crystal; space group; case; method; remark; result; observed
Sn₂W₈Se₁₃S₁₆; P-1; point defect V_W[0]; r2SCAN+rVV10; -; change of the net moment by a vacancy 0.00 μB; -
Rb₂Zn₆O₇; Pnnm; -; r2SCAN+rVV10; -; "density 5.65 g/cm³; energy above competing phases 7 meV/atom; cohesive energy 3.73 eV/atom"; -
ordered TiGe₀.₅Si₁.₅; C2; -; r2SCAN meta-GGA; -; calculated band gap 0.00 eV; -
KCo2O4; Pmmn; -; r2SCAN+U; -; "shear modulus 45 GPa; Young's modulus 117 GPa"; -
Ba₃ScSb₃; Cmce; (100)-oriented surface; r2SCAN+rVV10; -; surface energy 0.44 J/m²; -
Cs₂K₅SbTe₂; I4/mmm; -; DD-r2SCANH with spin-orbit coupling; -; calculated band gap 2.32 eV; -
Er₃Cu₃AlSi₂; Cmc2₁; -; r2SCAN meta-GGA; -; mean energy of a set of vacancies 2.09 eV; -
Li2TlZn4AlS8; P-42m; -; r2SCAN+rVV10; -; "density 3.91 g/cm³; energy above competing phases 9 meV/atom; cohesive energy 3.58 eV/atom"; -
beta-zinc molybdenum oxide; -; -; r2SCAN+U+rVV10; -; volume 10.8 Å³ per atom; ZnMoO4 (P-1): volume 14.27 Å³/atom (diffraction)
NaMo₂O₅; P-1; -; r2SCAN meta-GGA; -; net magnetic moment 0.00 μB per atom; -
ordered Ca₂Ge₀.₅Si₀.₅; P4/mmm; -; r2SCAN meta-GGA; -; volume 30.7 Å³ per atom; -
SrMg₂AlN₃; Pnnm; (101)-oriented surface; r2SCAN meta-GGA; -; surface energy 1.04 J/m²; -
Mg₂₁Ti₆O₂₆; Fm-3m; -; DD-RSH-CAM; -; calculated band gap 2.42 eV; -
Cu₃Sn₂Sb₂; P-3m1; -; r2SCAN meta-GGA; -; net magnetic moment 0.00 μB per atom; -
CsSi; I41/acd; -; r2SCAN+rVV10; -; "density 3.66 g/cm³; energy above competing phases 6 meV/atom; cohesive energy 2.98 eV/atom"; -
Sr₄Sm₄Ga₃AlO₁₆; C2; -; r2SCAN meta-GGA; -; "density 6.68 g/cm³; energy above competing phases 27 meV/atom"; -
honeycomb lithium iridate; -; -; r2SCAN meta-GGA; -; net magnetic moment 0.00 μB per atom; -
Pt₃B; P6₃/mcm; -; r2SCAN meta-GGA; -; net magnetic moment 0.00 μB per atom; -
Ca₂Ag₅; Ibam; -; r2SCAN meta-GGA; -; "adsorption energy of H by r2SCAN -0.37 eV; adsorption energy of CO by r2SCAN -0.78 eV; adsorption energy of H less that of CO by r2SCAN 0.41 eV"; -
Ti₄NiBi₂; I4/mcm; (110)-oriented surface; r2SCAN meta-GGA; -; surface energy 0.81 J/m²; -
Sm₂NiMnO₆; P2₁/c; -; r2SCAN+U; -; "elongation of the equilibrium shape 1.02; flatness of the equilibrium shape 1.06; share of the equilibrium shape on its main form of face 34 %; mean surface energy of the equilibrium shape 1.56 J/m²; formation energy of a 5 nm particle -2.695 eV per atom; sphericity of the equilibrium shape 0.92"; -
BaLa₂O₄; R-3m; (01-18)-oriented surface; r2SCAN+U; -; surface energy 0.75 J/m²; -
Sr₁₆Sn₇WO₃₂; P2/m; (001)-oriented surface; r2SCAN meta-GGA; may be polar; surface energy 0.83 J/m²; -
ZrVNi₄; F-43m; -; r2SCAN meta-GGA; -; volume 12.8 Å³ per atom; -